First-principles data

compound, space group, system, expt., functional, volume [Å³/atom]
AlIn3N4, "Pm, No. 6", under uniaxial strain of -0.75% in the [010] direction, -, GFN1-xTB (tight binding), 16
ZnTe, F-43m, +0.75% biaxial strain in the (001) plane, unstrained ZnTe (F-43m): volume 28.08 Å³/atom (diffraction), PBE+D3, 29
In2PAs, "P-4m2, No. 115", -, -, revPBE+D3(BJ), 27
GaBP2, "R3m, No. 160", -1.5% biaxial strain parallel to (0001), -, DFT-PBEsol, 15
tetragonal YLiO2, -, -, YLiO2 (P21/c): volume 12.87 Å³/atom (diffraction), DFT-PBEsol, 13
Ti4Al2CN, P-3m1, -, -, PET-OMAD-S (machine-learned potential), 13
SnTiSr2O6, "Fm-3m, No. 225", -, -, rigid-ion Morse (force field), 13
lithium zinc antimonide, "P4/nmm, No. 129", +1% biaxial strain parallel to (100), -, DFT-PBE, 21
NiCoFe2B4, "Pm, No. 6", -1.5% biaxial strain parallel to (100), -, MACE-MPA-0 (machine-learned potential), 8
In7AlAs8, Pmm2, -, -, MS2, 28
SnCoRu2, "P4/mmm, No. 123", -, -, SevenNet-l3i5 (machine-learned potential), 15
MgBr2, R-3m, -, -, PBE+D3, 27
Ir2Si, "P63/mmc, No. 194", -, -, DFT (r2SCAN), 14
Ga4NPAs2, I-4, +2% biaxial strain in the (001) plane, -, BLYP, 21
NbTaK2Se6, "P4/mmm, No. 123", -, -, SevenNet-l3i5 (machine-learned potential), 28
Ti4GeSi7, "C2, No. 5", under uniaxial strain of -1.2% in the [010] direction, -, DFT-PBEsol, 14
2H-SnS2, P-3m1, +1.2% biaxial strain in the (0001) plane, -, SevenNet-0+D3(BJ) (machine-learned potential), 23
ZrCdO2Br2, "P4mm, No. 99", -, -, PET-OMAD-S+D3(BJ) (machine-learned potential), 18
AlZnMg14, "Amm2, No. 38", -, -, DFT-PBE, 22
Zn5MgO6, "P3m1, No. 156", -1% biaxial strain parallel to (0001), -, PET-OMAD-S (machine-learned potential), 12
ZnCd2Te3, "Cm, No. 8", under uniaxial strain of -0.5% in the [001] direction, -, BLYP+D3, 34
GaB2N2P, "P3m1, No. 156", at a pressure of 10 GPa, -, DFT (LDA), 9
NbTa5N6, "P-62m, No. 189", -, -, DFT-PBEsol, 11
Ge2SeTe, "Cm, No. 8", +2% biaxial strain parallel to (010), -, SevenNet-l3i5 (machine-learned potential), 27
Ni2AgSn, F-43m, -, -, DFT (LDA), 14
alpha-BeCl2, Ibam, +1% biaxial strain in the (100) plane, unstrained BeCl2 (Ibam): volume 22.58 Å³/atom (diffraction), MACE-MPA-0+D3(BJ) (machine-learned potential), 23
SnZrPb2O6, "Pmm2, No. 25", -, -, DFT-PBEsol, 14
O1-nickel dioxide, "P-3m1, No. 164", +0.75% biaxial strain parallel to (0001), -, PBE+D3(BJ), 10
Ti2IrPdSi4, Pm, -, -, PET-OMat-S (machine-learned potential), 15
GeSiAs2O, "Cc, No. 9", -, -, DFT-PBEsol, 20
β-indium sulfide, -, -, "volume 23.49 Å³/atom (293 K, diffraction)", DFT (LDA), 23
Na4NCl, "P-6m2, No. 187", -, -, DFT-PBE, 22